First-principles data

We ran PBE0 on diopside (calcium magnesium disilicate) (C2/c) and found that its calculated minimum direct energy gap is 7.73 eV.

We ran B3LYP on iridium disulphide (Pnma) and found that its calculated minimum direct energy gap is 1.80 eV. When it is measured, the optical gap is 0.9 eV (300 K, direct).

When vacancy-ordered double perovskite cesium hexaiodotellurate(IV) is calculated with r2SCAN0, the calculated minimum direct energy gap is 2.95 eV.

When SrLiBO3 (P21/c) is calculated with PBE+D3, the calculated minimum direct energy gap is 4.84 eV.

When chalcopyrite CuGaTe2 (I-42d) (on the r2SCAN+rVV10 structure) is calculated with r2SCANh, the calculated minimum direct energy gap is 1.36 eV. As measured, it has a band gap of 1.23 eV (chalcopyrite).

We ran r2SCAN on lithium fluoride (Fm-3m) and found that its calculated minimum direct energy gap is 10.24 eV. Measurements on it find a band gap of 13.7 eV (single crystal, optical absorption).

When Sr2Si5N8 (Pmn21) (on the r2SCAN structure) is calculated with G0W0@HSE06, the calculated minimum direct energy gap is 5.45 eV. In the lab, it shows an optical gap of 4.68 eV (at an unstated temperature, by diffuse reflection, on a powder).

When antifluorite disodium selenide (at the r2SCAN+rVV10 geometry) is calculated with mTASK, the calculated minimum direct energy gap is 5.65 eV.